Simulation summary

Q: What does PET-OMat-S (machine-learned potential) give for triclinic ordered Mg0.5Zn0.5S0.75Se0.25 (P1) (ordered P1 structure with 50% unlike-atom pairs)?
A: The V/N is 22.5 Å³/atom.

Task: estimate the DFT-PBE result for tetragonal TaGaSn2O6 (P4/mmm).
Answer: formation enthalpy -1.83 eV per atom

Task: estimate the DFT-PBE result for LiTi2S4 (Fd-3m).
Answer: V/N 18.7 Å³/atom

Task: estimate the DFT-r2SCAN result for tetragonal Cu3Ba2LuO6 (P4/mmm) (uniaxial [001] strain of +0.8%) (remark: doubtful).
Answer: N(E) within ~0.4 eV of EF 0.223 states/eV per atom

Task: estimate the DFT-PBEsol result for In5GaSbAs5 (P3m1).
Answer: V/N 28.3 Å³/atom

Q: What does DFT-PBE give for tetragonal PdFe2Ru (P4/mmm) (at 2 GPa) (remark: doubtful)?
A: The magnetization M is 0.00 Bohr magnetons per atom.

Q: What does DFT-r2SCAN give for orthorhombic In2Sr4PN (Amm2) (uniaxial [100] strain of -1%)?
A: The theoretical band gap is 0.00 eV.

Q: What does DFT-PBEsol give for orthorhombic MoNbC2 (Pmm2) (+0.5% biaxial strain parallel to (001))?
A: The V/N is 10.8 Å³/atom.

Task: estimate the DFT-PBE result for tetragonal Cr2ZnO4 (I41/amd).
Answer: mh* (harmonic average over directions) 2.359 m₀ and largest atomic spin magnetic moment 2.522 μ_B

Q: What does PBE0@PBE give for wurtzite AlAs (P63mc) (-1.5% biaxial strain in the (0001) plane)?
A: The theoretical minimum direct energy gap is 3.412 eV.
As measured, unstrained AlAs (zinc blende, F-43m) has a smallest direct gap of 2.9 eV (photoresponse of surface barrier contact).

Q: What does PBE+D3(BJ) give for monoclinic ordered AlTe0.5Se0.25S0.25 (Pm)?
A: The K0 is 28 GPa.

Q: What does DFT-PBEsol give for a free-standing 2D crystal of CrPS4 (-0.5% in-plane biaxial strain)?
A: The avg. NN distance rNN is 2.105 angstrom, the vertical height h between the lowest and highest atoms is 3.654 angstrom, the minimum distance from Cr to its nearest neighbors is 2.361 angstrom and the longest Cr–X distance (X = first-shell neighbor) is 2.406 angstrom.

Q: What does DFT-PBEsol give for ilmenite-type LiNbO3 (R-3) (-2.4% biaxial strain in the (0001) plane)?
A: The a is 5.070 angstrom, the c-axis length is 14.31 angstrom, the density is 4.624 g/cc, the avg. NN distance rNN is 1.914 angstrom, the minimum distance from O to its nearest neighbors is 1.873 angstrom and the longest O–X distance (X = first-shell neighbor) is 2.203 angstrom.
When unstrained LiNbO3 (R-3) is measured, a = 5.212, c = 14.356 Å (powder, Powder X-ray Rietveld refinement). When unstrained LiNbO3 (R3c) is measured, the density is 4.648 g/cm³ (single crystal).

Task: estimate the DFT-PBEsol result for rhombohedral ordered ScIn0.5Al0.5O3 (R3) (+2% biaxial strain parallel to (0001)).
Answer: E(ε) − E(0) 10.36 meV atom⁻¹ and average in-plane normal stress (+ tensile, − compressive) 7.692 GPa

Task: estimate the HSE06@PBE result for monoclinic ordered AlAs0.875Sb0.125 (Pm) (+2% biaxial strain parallel to (001)).
Answer: theoretical minimum direct energy gap 1.877 eV

Q: What does DFT (LDA) give for rhombohedral NbTaCSi (R3m)?
A: The V/N is 13.6 Å³/atom.

Task: estimate the PET-MAD-S 1.6 (machine-learned potential) result for In2GaSb2As (Cm).
Answer: K0 48 GPa

Task: estimate the DFT-PBEsol result for rhombohedral BiInAu4 (R3) (-1.5% biaxial strain parallel to (0001)).
Answer: a 5.478 angstrom, c-axis length 13.92 angstrom, density 15.31 g/cc, avg. NN distance rNN 2.862 angstrom, minimum distance from Au to its nearest neighbors 2.811 angstrom and longest Au–X distance (X = first-shell neighbor) 3.598 angstrom

Q: What does HSEsol give for orthorhombic ordered Zr0.5Ti0.5Se2 (Pmmn) (remark: doubtful: the step to a band edge, which was taken from another method's bands, may not hold here)?
A: The theoretical minimum direct energy gap is 0.943 eV.

Q: What does DFT-r2SCAN give for Hf3Si3N8 (C2)?
A: The theoretical band gap is 2.23 eV.

Task: estimate the DFT-PBEsol result for orthorhombic In2GaSb2Bi (Imm2) (uniaxial [001] strain of -3%) (remark: doubtful).
Answer: E(ε) − E(0) 3.231 meV atom⁻¹

Task: estimate the HSE06@PBE result for trigonal ordered Sn0.125Si0.875C (P3m1).
Answer: theoretical minimum direct energy gap 3.534 eV

Q: What does DFT-PBEsol give for rhombohedral Ga6InAs7 (R3m) (at 8 GPa)?
A: The a is 3.916 angstrom, the c-axis length is 67.38 angstrom, the density is 5.889 g/cc, the avg. NN distance rNN is 2.384 angstrom, the minimum distance from In to its nearest neighbors is 2.491 angstrom and the longest In–X distance (X = first-shell neighbor) is 2.538 angstrom.

Task: estimate the DFT-PBEsol result for monoclinic VMoNb2S8 (Pm).
Answer: formation enthalpy -0.84 eV per atom